DFT results

MGGAC predicts that EuAgSeF (space group P4/nmm, #129) (remark: doubtful: the average over energy may be far from the value at the Fermi level itself, and can even change the other way) has a density of states within about 0.2 eV of the Fermi energy of 1.534 states/eV per atom.
TPSS predicts that CaScTl6 (space group P4/mmm, #123) (remark: doubtful: it includes the strain energy of another functional's geometry) has an E_form of -0.18 eV per atom.
r2SCAN+D4 gives alpha-tetrathiafulvalene (C6H4S4) (under biaxial strain of +0.5% in the (001) plane) (remark: doubtful) an average electron effective mass of 1.36 m0.
r2SCAN gives Gd2NiZn3 (space group Pmm2, #25) (+1.5% [010] uniaxial strain, lateral dimensions fixed) a density of states within about 0.2 eV of the Fermi energy of 0.677 states/eV per atom, a DOS spin polarization near E_F of 12.93 % and a maximum site-projected spin moment of 6.912 μB.
PBEsol predicts that WFe2Ni (space group P4/mmm, #123) has a longitudinal wave speed c_L in a polycrystal of 5.607 km s⁻¹, a polycrystalline shear wave velocity of 3.110 km s⁻¹ and a Debye temperature from elastic constants of 457.8 K.
LDA predicts that L10 NiPt (space group P4/mmm, #123) (under biaxial strain of -1.2% in the (100) plane) has a net spin moment of 0.00 μB per atom. Experiment gives unstrained Ni0.5Pt0.5 (alloy, Fm-3m) a saturation moment per atom of 0.22 μB (average moment per atom).
PBEsol gives Ga2In2P3As (space group Cmm2, #35) (P1 atomic arrangement) a V/N of 23.3 Å³ per atom.
SevenNet-l3i5 (machine-learned potential) predicts that SrLa2HfO6 (space group R-3) has a VRH shear modulus G of 51.79 GPa, an E_Hill of 131.4 GPa, a C11 of 193.8 GPa, a C12 of 84.11 GPa, a C13 of 41.71 GPa and a C33 of 147.7 GPa.
PBEsol predicts that Mn2Co4AlSi (space group R-3m, #166) (remark: without LO-TO splitting) has a highest optical phonon frequency at Γ of 364 cm-1.
GAM gives Sc2MnCuGa4 (space group Amm2, #38) (remark: doubtful: it includes the strain energy of another functional's geometry) an E_form of -0.38 eV per atom.
optPBE-vdW gives MnFe5Pt2 (space group I4/mmm, #139) (at the lattice parameters of MnFe5Co2) a net spin moment of 1.71 μB per atom.
HSE06+BSE gives Na2HCl (space group P4/mmm) a ground-state direct-exciton binding energy of 0.887 eV, a spectral position of the lowest-energy bright exciton of 4.090 eV, an absorption edge at α = 10 μm⁻¹ of 3.873 eV, a R(589 nm) of 10.24 % and a RI at 589 nm of 1.941.